Calculated properties

Calculations on LaPd₂ (Cmcm) with DFT-r2SCAN yield a calculated band gap of 0.0 eV. With DFT-HSE06, we obtain for U3Co3Sb4 (I-43d) a calculated band gap of 0.0 eV. Measurements on it find a band gap of 0 eV (metallic, no gap). With DFT-HSE06, we obtain for Bi3AsSe3 (P21/m) a calculated band gap of 0.7 eV. Calculations on ErCo(CN)₆·4H₂O (Cmcm) with DFT-HSE06 (remark: 4f levels left out) yield a calculated band gap of 6.8 eV.